{"formula": "NbNi7", "sg": "#225", "xc": "DFT (PBEsol)", "volume [Å³/atom]": 11.2}
{"formula": "Ta2Ni2GeSi", "sg": "Pmc21", "xc": "vdW-DF2", "volume [Å³/atom]": 14.8}
{"formula": "calcium peroxide", "sg": "#33", "xc": "DFT (PBEsol)", "volume [Å³/atom]": 12.3}
{"formula": "HfNb2N", "sg": "#129", "xc": "PET-OMAD-S (machine-learned potential)", "volume [Å³/atom]": 14.7}
{"formula": "Ca5CrNi2O8", "sg": "P4/mmm", "xc": "DFT (PBEsol)", "volume [Å³/atom]": 11.9}
{"formula": "KSnSb", "sg": "P63mc", "xc": "DFT (PBEsol)", "volume [Å³/atom]": 35.9, "expt.": "volume 35.89 Å³/atom (diffraction)"}
{"formula": "MgBeSnPbP4", "sg": "#40", "xc": "r2SCAN meta-GGA", "volume [Å³/atom]": 22.9}
{"formula": "Hf3GeN", "sg": "#63", "case": "biaxial ε∥ = -1.6%, (100) plane", "xc": "r2SCAN meta-GGA", "volume [Å³/atom]": 15.8}
{"formula": "HfTi3CrC5", "sg": "R3m", "case": "-1.5% biaxial strain in the (0001) plane", "xc": "DFT (PBEsol)", "volume [Å³/atom]": 9.8}
{"formula": "Fe6Co2MnNi", "sg": "#99", "case": "ordered, space group P4mm, 0% unlike pairs", "xc": "DFT (PBEsol)", "volume [Å³/atom]": 10.9}
{"formula": "TaW2Ti4V2", "sg": "#12", "xc": "DFT (PBEsol)", "volume [Å³/atom]": 15.6}
{"formula": "Co4NiAl3", "sg": "#99", "xc": "DFT (PBEsol)", "volume [Å³/atom]": 11.6}